{"formula": "B3O3N", "sg": "R3m, No. 160", "xc": "PBE", "volume per atom [Å^3/atom]": 6.6}
{"formula": "Th4OsAs3", "sg": "P4/nmm, No. 129", "xc": "r²SCAN", "volume per atom [Å^3/atom]": 26.8}
{"formula": "Hf(AsO4)Cl", "sg": "P4/nmm, No. 129", "xc": "r²SCAN", "volume per atom [Å^3/atom]": 16.7}
{"formula": "C2PN3Cl4", "sg": "Cmcm, No. 63", "xc": "r2SCAN+D4", "volume per atom [Å^3/atom]": 19.4}
{"formula": "HfZr2O6", "sg": "C2/c, No. 15", "xc": "r²SCAN", "volume per atom [Å^3/atom]": 11.2}
{"formula": "TaRuGe", "sg": "F-43m, No. 216", "xc": "r²SCAN", "volume per atom [Å^3/atom]": 17.6}
{"formula": "Cs2TiO3", "sg": "Cmcm, No. 63", "xc": "HSE06", "volume per atom [Å^3/atom]": 23.6}
{"formula": "B4O5F2", "sg": "P1, No. 1", "xc": "r2SCAN+rVV10", "volume per atom [Å^3/atom]": 11.4}
{"formula": "Ag3VS4", "sg": "P-43m, No. 215", "xc": "r2SCAN+rVV10", "volume per atom [Å^3/atom]": 25.9}
{"formula": "Ti2NiP2", "sg": "Pmc2_1, No. 26", "xc": "PBEsol", "volume per atom [Å^3/atom]": 13.7}
{"formula": "NaNiGe", "sg": "P2_13, No. 198", "xc": "r²SCAN", "volume per atom [Å^3/atom]": 20.2}
{"formula": "LuMnSi2", "sg": "Cmcm, No. 63", "xc": "r²SCAN", "volume per atom [Å^3/atom]": 16.0}
{"formula": "FeF3", "sg": "Imma", "xc": "r2SCAN+U", "volume per atom [Å^3/atom]": 13.4, "expt.": "FeF3 (R-3c): volume = 12.98 Å³/atom (diffraction)"}
{"formula": "Cs3NiO2(O2)2", "sg": "C2/m, No. 12", "xc": "r2SCAN+U", "volume per atom [Å^3/atom]": 23.2}
{"formula": "EuCO3", "sg": "Pmmn, No. 59", "xc": "r2SCAN+rVV10", "volume per atom [Å^3/atom]": 11.2}
{"formula": "BeSnF6", "sg": "Fm-3m, No. 225", "xc": "r2SCAN+rVV10", "volume per atom [Å^3/atom]": 12.7}